[DFT-r2SCAN] CaCuZnAl (space group R3m), V_Al[0], 32-atom simulation cell: mean outward shift of the defect site's first shell of neighbours = -0.064 Å, largest shift of a host atom = 0.148 Å
[DFT-PBEsol] ordered Zn0.25Cd0.75SiAs2 (space group C2): mean electron effective mass = 0.06 electron masses
[r²SCAN+D4] trigonal K2SiH6 (11-20), 10.6-Å-thick slab: electron affinity = 1.96 eV
[DFT-HSE06] Ti5Ta (space group P-62m), Hf substituting for Ta, 1 in 6: substitution energy = -0.12 eV
[AM05] HfTiZnGa (space group I-4m2), neutral Ti-on-Ga antisite, 32-atom cell: density of states within about 0.4 eV of the Fermi level = 0.863 states/eV per atom
[PET-OMAD-S (machine-learned potential)] PdCu6 (space group R-3m), V_Pd[0], 28-atom cell, Cu-rich growth conditions: formation energy = 1.08 eV
[DFT-HSE06] Au2In3, slab cut parallel to the (0001) plane, thickness ~13 Å, Sn replacing the outermost In atoms: theoretical band gap = 0.00 eV
[DFT-r2SCAN] Li2SrTa2O7 (space group I4/mmm): lattice constant a = 3.948 Å, lattice constant c = 18.17 Å [measured: a = 3.95, c = 18.2 Å (diffraction)]
[DFT-PBEsol] CsHF2 (space group C2/m): mean electron effective mass = 0.56 electron masses
[DFT-r2SCAN] Ga6AlN2P5 (space group Cm), Sn_Ga (site 3 of 6), 1/12 substitution: lattice constant a = 12.09 Å, lattice constant b = 3.726 Å, lattice constant c = 11.06 Å, mean distance from the doped site to its 4 nearest neighbours = 2.481 Å, change in volume per atom = 2.318 %
[MN15] InPb2I5 (space group Fmmm), Zn_In, 1/4 substitution: theoretical widest gap near the Fermi level = 2.852 eV, theoretical gap between filled and empty levels = 2.852 eV, net spin moment of the cell = 1 μB, largest spin moment on one atom = 0.379 μB
[PET-MAD-S 1.6 (machine-learned potential)] Mg3Au2Ag2 (space group R-3m): volume = 17.7 Å³ per atom
[TASK] cubic MgO2, Na_Mg, 1/16 substitution: net spin moment of the cell = 0.997 μB, largest spin moment on one atom = 0.067 μB
[MS-PBEl] TmCo2B2C (space group I4/mmm): net magnetic moment = 0.44 μB per atom [measured: TmCo2B2C (phase not stated): saturation moment per atom = 0.75 μB (0.65 K, at 15 T)]
[MACE-MPA-0 (machine-learned potential)] RuIrS4 (space group P2_1/c): formation energy = -0.47 eV per atom
[DFT (LDA)] ordered MgIn1.5Ga0.5O4 (space group R-3m), Zn_In, 1/12 substitution: theoretical widest gap near the Fermi level = 1.870 eV, theoretical gap between filled and empty levels = 0.000 eV
[DFT-PBEsol] MnCr2WO8 (space group Cmmm), V_Cr[0], 24-atom simulation cell (remark: not the ground state): density of states within about 0.4 eV of the Fermi level = 0.432 states/eV per atom, spin polarisation near the Fermi level = 31.05 %, net spin moment of the cell = 11.63 μB, largest spin moment on one atom = 2.658 μB
[DFT-HSE06] ordered Hf0.4Zr0.4Ti0.2N (110) (space group I4mm), 6.7-Å-thick slab: work function = 2.11 eV
[r²SCAN+rVV10] Y2BiSbO8 (space group Cmmm): formation energy = -2.40 eV per atom
[DFT-PBEsol] ordered Mg0.5Zn0.5Ag2SiS4 (space group Amm2) (remark: doubtful): mean electronic relative permittivity = 6.539, long-wavelength refractive index (mean over directions) = 2.557
[DFT-PBEsol] Zr2CoS4 (010) (space group Cm), 7.2-Å-thick slab: net magnetic moment = 0.14 μB per atom
[DFT-r2SCAN] SrAgCu2 (11-20) (space group R3m), 8.6-Å-thick slab: work function = 3.46 eV
[DFT-r2SCAN] LaSe2 (space group C2/m), Cu_i[0], 24-atom cell, Se-rich growth conditions: formation energy = 1.98 eV
[vdW-DF3-opt1] LaCoAl (space group Pbcm), (100) surface, 16.7 Å film: work function = 2.53 eV
[r²SCAN+rVV10] Ge2BiInTe5 (space group P3m1): lattice constant a = 4.231 Å, lattice constant c = 17.54 Å
[DFT-PBEsol] Sr5Ca2 (110) (space group C2/m), 10.6-Å-thick slab: work function = 2.62 eV
[DFT-r2SCAN] CaZn2Sb2 (space group P-3m1): volume = 25.6 Å³ per atom [measured: volume = 25.50 Å³/atom (diffraction)]
[TM] Au6In5Bi (space group R32) (remark: doubtful: it includes the strain energy of another functional's geometry): energy of mixing from AuBi and AuIn in the P63/mmc structure = -0.805 meV/atom
[DFT-HSE06] Mg2Mo3O8 (space group P63mc), Mn substituting for Mg (4-fold site), 1 in 4 (remark: doubtful: it includes the strain energy of another functional's geometry): substitution energy = 1.09 eV
[DFT-r2SCAN] LiYbPb (space group P-6m2) (remark: doubtful): density of states within about 0.2 eV of the Fermi level = 6.266 states/eV per atom
[PET-OMat-S (machine-learned potential)] MgHf4S8 (space group C2/m), V_Hf[0] (site 2 of 2), 26-atom supercell, referenced to the pure elements: formation energy = 3.43 eV
[DFT-r2SCAN] La2PdCu3Zn4 (space group P-4m2), Au_Cu (5-fold site), 1/12 substitution: substitution energy = -1.06 eV